PET-OMat-S (machine-learned potential) run on Ta7In (space group Cmmm, No. 65), at 9 GPa finished: mean atomic volume = 17.8 A^3/atom
DFT (PBEsol) run on CuZrF6 (space group P2/c) finished: mean atomic volume = 14.4 A^3/atom
SevenNet-0 (machine-learned potential) run on CrV2WN4 (space group P3m1), P3m1 order with 9% unlike pairs finished: mean atomic volume = 9.1 A^3/atom
r²SCAN+D4 run on pentacene (C22H14) (space group P-1, No. 2) finished: mean atomic volume = 9.1 A^3/atom [lab value: volume = 9.52 Å³/atom (293 K, diffraction)]
r2SCAN meta-GGA run on Rb4Te3Se (space group Pm, No. 6), (001) biaxial strain, ε = +3% finished: mean atomic volume = 40.3 A^3/atom
DFT-LDA run on As2S2Se (space group R-3m, No. 166) finished: mean atomic volume = 20.4 A^3/atom
PET-OMAD-S (machine-learned potential) run on Hf2Nb7C6 (space group P1, No. 1) finished: mean atomic volume = 13.1 A^3/atom
PET-MAD-S 1.6+D3(BJ) (machine-learned potential) run on Si2C3 (space group C2/m), +2% uniaxial strain along [100] finished: mean atomic volume = 9.9 A^3/atom
r2SCAN meta-GGA run on CoAg3Al3 (space group R3m, No. 160) finished: mean atomic volume = 15.6 A^3/atom
r2SCAN meta-GGA run on Pt4Ag2InGa (space group P4/mmm, No. 123), (001) biaxial strain, ε = -1% finished: mean atomic volume = 16.0 A^3/atom
CHGNet 0.3.0+D3(BJ) (machine-learned potential) run on CNH6F (space group R3m) finished: mean atomic volume = 8.1 A^3/atom
MACE-MPA-0 (machine-learned potential) run on Eu2MgH6 (space group P-3m1) finished: mean atomic volume = 11.3 A^3/atom
SevenNet-l3i5 (machine-learned potential) run on Li6Si (space group R-3m, No. 166) finished: mean atomic volume = 16.6 A^3/atom
HSE06 hybrid DFT run on α-PbO2-type GeO2 (space group Pbcn), -2% biaxial strain in the (010) plane finished: mean atomic volume = 8.9 A^3/atom [lab value: unstrained GeO2 (P42/mnm): volume = 9.22 Å³/atom (diffraction)]
DFT-LDA run on SrMnP (space group P4/nmm, No. 129), at 4.5 GPa finished: mean atomic volume = 18.9 A^3/atom
r²SCAN+D3(BJ) run on C10H4N4S4 (space group P21/c) finished: mean atomic volume = 12.8 A^3/atom [lab value: volume = 13.06 Å³/atom (291 K, diffraction)]
r2SCAN meta-GGA run on MgVBr6 (space group R-3, No. 148), (0001) biaxial strain, ε = -3% finished: mean atomic volume = 25.3 A^3/atom
WC run on LiNbIrTl (space group F-43m, No. 216) finished: mean atomic volume = 16.1 A^3/atom
DFT (PBEsol) run on Mo5Cr (space group C2/m, No. 12), -1% uniaxial strain parallel to [010] finished: mean atomic volume = 14.6 A^3/atom
SCAN+rVV10 run on B5PBi2Sb2 (space group I-4m2, No. 119) finished: mean atomic volume = 17.5 A^3/atom
rVV10 run on Ga4Al4Se7S (space group P3m1, No. 156), (0001) biaxial strain, ε = +1.5% finished: mean atomic volume = 25.8 A^3/atom
PET-OMAD-S (machine-learned potential) run on NaLiLuSbS4 (space group P2/m, No. 10) finished: mean atomic volume = 20.6 A^3/atom
r2SCAN meta-GGA run on FePd3 (space group P4/mmm) finished: mean atomic volume = 14.4 A^3/atom
PET-MAD-S 1.6 (machine-learned potential) run on BeSe2 (space group Pnnm), at 6 GPa finished: mean atomic volume = 16.5 A^3/atom